Calculated properties

PBEsol gives BaScCuTe2Se (Cmc2_1, No. 36) an atomic volume of 26.9 Å³ per atom.
BEEF-vdW gives Ag3AuIn8 (I4/m) (remark: doubtful) a D(E) averaged from about 0.4 eV below to about 0.4 eV above E_F of 0.364 states/eV per atom.
HSE06 predicts that LaTeSe2O (P4/nmm) (+2.25% biaxial strain in the (001) plane, other dimensions held) has a calculated bandgap of 0.00 eV.
SevenNet-0 (machine-learned potential) gives MnNi6Ga (P4/mmm, No. 123) (under uniaxial strain of -2.4% in the [001] direction, other dimensions fixed) a strain energy of 3.998 meV per atom and an applied uniaxial stress (σ > 0 for tension) of -4.935 GPa.
PET-OMat-S (machine-learned potential) gives GaAlBSb3 (Cc) (P1 order with 71% unlike pairs) a formation energy per atom of 0.10 eV atom⁻¹.
MEAM (force field) predicts that B1 AlN (under uniaxial strain of +1.5% in the [001] direction, other dimensions fixed) has a strain energy of 2.630 meV per atom and an applied uniaxial stress (σ > 0 for tension) of 6.270 GPa.
PBEsol+DMFT predicts that Tl2CuCl2Br2 (I4/mmm, No. 139) has a largest long-lived d-shell local moment in the paramagnetic state of 0.016 μB, a maximum instantaneous local moment of a d shell of 0.204 μB and a mass enhancement factor of 1.000.
rev-vdW-DF2+SOC predicts that VPt2S6 (P-3m1) (at 8 GPa) has a D(E) averaged from about 0.2 eV below to about 0.2 eV above E_F of 0.305 states/eV per atom, a highest spin magnetic moment among all atomic sites of 1.236 μB and a maximum absolute m_orb over all atomic sites of 0.026 μB.
PBEsol predicts that rock-salt KCl (Fm-3m) has an atomic volume of 30.5 Å³ per atom. In the lab, it shows a volume of 31.08 Å³/atom (298 K, diffraction).
LDA gives Sn3HfS3Se5 (P3m1, No. 156) an atomic volume of 23.2 Å³ per atom.
PBEsol predicts that Y2Nb2SiO9 (C2/m, No. 12) has a mean first-shell distance ⟨R⟩ for the Y site of 2.465 Å.
PET-MAD-S 1.6 (machine-learned potential) gives ordered K1.5Rb1.5H2Cl (C2, No. 5) an atomic volume of 28.2 Å³ per atom.
PBEsol predicts that Ga5AlP2Sb4 (C2, No. 5) has an atomic volume of 25.5 Å³ per atom.
PET-OMat-S (machine-learned potential) predicts that GdCoPbSi2 (Aem2) (at 7.5 GPa) has an atomic volume of 18.0 Å³ per atom.
PBEsol predicts that BaTaNO2 (Imma, No. 74) has a calculated bandgap of 0.40 eV. When BaTaNO2 (cubic perovskite, Pm-3m) is measured, the band gap is 1.8 eV (powder, diffuse reflectance).
PET-OMat-S (machine-learned potential) predicts that PtSi (P63/mmc) (on the lattice of PtGe) has a Hill shear modulus of 42.15 GPa, a VRH Young's modulus of 111.4 GPa, an elastic stiffness constant C11 of 155.1 GPa, an elastic stiffness constant C12 of 83.74 GPa, an elastic stiffness constant C13 of 41.29 GPa and an elastic stiffness constant C33 of 315.9 GPa.
PBE predicts that HfCr6Ge6 (P6/mmm, No. 191) has a length of lattice vector a of 5.044 Å and a cell parameter along the c axis of 8.278 Å.
r2SCAN predicts that Mg2Ga (C2/m, No. 12) has a closest interatomic contact involving gallium of 2.834 Å.
r2SCAN+D3(BJ) predicts that NiSe2 (R-3m) has an atomic volume of 19.9 Å³ per atom. Experiment gives NiSe2 (Pa-3) a volume of 17.67 Å³/atom (diffraction).
HSE06 predicts that NbFeNi (Pma2, No. 28) has a net magnetic moment μ of 1.39 μB per atom.
mTASK gives TaMo2S3Se3 (Cm, No. 8) a D(E) averaged from about 0.2 eV below to about 0.2 eV above E_F of 0.262 states/eV per atom.
PET-OMat-S (machine-learned potential) gives ordered In0.375Ga0.625As0.875Sb0.125 (Pm, No. 6) a Hill shear modulus of 27.76 GPa, a VRH Young's modulus of 70.33 GPa, a Poisson's ratio (Hill) of 0.267, a Vickers hardness (empirical model) of 4.191 GPa, an isotropic aggregate V_P of 4.103 km/s and an isotropic aggregate V_S of 2.313 km/s.
r2SCAN+D3(BJ) predicts that InSiTe3 (C2/m, No. 12) has an atomic volume of 31.6 Å³ per atom.
optB86b-vdW predicts that α-PbO (+6.75% [100]/[001] shear strain) (remark: doubtful) has a harmonic mean of the directional hole effective masses of 2.673 m0.
HSE06 predicts that Ga4NP2As (Pmm2) (on the lattice of Al4NP2As) has a calculated bandgap of 1.08 eV.
PET-OMAD-S (machine-learned potential) predicts that RbAgHgSe2 (I-4m2) has an atomic volume of 26.4 Å³ per atom.
PET-OMat-S (machine-learned potential) gives Ti5TaSiC3 (P3m1, No. 156) a wavenumber of the lowest-lying optical phonon at the Brillouin zone centre (negative if imaginary) of -66.59 cm⁻¹.
LDA gives RbCaH3 (Pm-3m) (+2.4% biaxial strain in the (001) plane) (remark: doubtful) an electron effective mass m* of 0.49 m0.
PBEsol gives Pb3Mg2Se5 (R-3m, No. 166) an atomic volume of 25.1 Å³ per atom.
PET-OMAD-S+D3(BJ) (machine-learned potential) predicts that C30H36Br2N2O4 (P-1, No. 2) (under 1.5 GPa) has an atomic volume of 7.9 Å³ per atom. Measurements on C30H36Br2N2O4 (P-1) at ambient pressure find a volume of 9.52 Å³/atom (153 K, diffraction).
SevenNet-l3i5 (machine-learned potential) gives CoNi5In2 (I4/mmm) an elastic stiffness constant C44 of 74.71 GPa, a Poisson's ratio (Hill) of 0.344, an isotropic aggregate V_P of 4.978 km/s, an isotropic aggregate V_S of 2.428 km/s and a Debye temperature from elastic wave velocities of 344.8 K.
r2SCAN gives CuIn2Bi (R3m, No. 160) (biaxial ε_∥ = +2.4%, (0001) plane) an atomic volume of 25.2 Å³ per atom.